Calculated properties

compound  symmetry  system  theory  calculated band gap [eV]  measured
ScSbO4  Cmmm  -  RS-DDH  3.87  -
L12 trinickel aluminide  -  (110)-plane biaxial strain: +1.2%  r2SCAN meta-GGA  0.00  unstrained Ni3Al (Cu3Au type, Pm-3m): band gap 0 eV (a metal, no gap)
ordered TiNiGe$_{0.5}$Si$_{0.5}$  R3m, #160  constrained to the Ti$_{2}$Pt$_{2}$GeSi lattice  HSE12s  0.44  -
MnFeB2  Amm2  +4.5% biaxial strain in the (001) plane  r2SCAN meta-GGA  0.00  -
In1 Sc2 Te2 Y1  P4mm, #99  +1.6% biaxial (001) strain at constant perpendicular cell length  HISS+SOC  0.00  -
ε-indium monoselenide  -  (0001)-plane biaxial strain: -1.2%  r2SCANh  1.54  unstrained InSe (P-6m2): band gap 1.31 eV (4 K, near-band-edge photoluminescence peak)
Al2 Ca1 Mg2 Se6  P1, #1  -  r2SCAN meta-GGA  2.48  -
K1 Mg4 P3  R$\bar{3}$m, #166  -  DD-r2SCANH  2.41  -
TaW3Mo4  Pmmm  on the lattice of TaV3Mo4  HSE06 hybrid DFT  0.00  -
Ag1 In1 Pd1 Zn1  F$\bar{4}$3m, #216  -  r2SCAN meta-GGA  0.00  -
V$_{2}$CP MAX phase  -  -  HISS+SOC  0.00  -
Al2 S1 Se2  Cm, #8  constrained to the Ga$_{2}$Se$_{2}$S lattice  rev-vdW-DF2  2.15  -
InGaO$_{3}$ II  -  [11$\bar{2}$0] axis strained by -2.25%, remaining dimensions unchanged  DD-r2SCANH  4.58  unstrained InGaO3 (β-Ga2O3 type, C2/m): band gap 3.3 eV (approximate)
I1 K2 O6 Y1  Fm$\bar{3}$m, #225  (001)-plane biaxial strain: +2%  DD-PBE0  5.35  -
ordered In$_{0.2}$Ga$_{0.8}$P$_{0.6}$As$_{0.4}$  Imm2, #44  -  HSE06 hybrid DFT  1.73  -
ordered Cd$_{0.25}$Zn$_{0.75}$Te$_{0.5}$Se$_{0.5}$  Amm2, #38  -  HSE06 hybrid DFT  1.53  -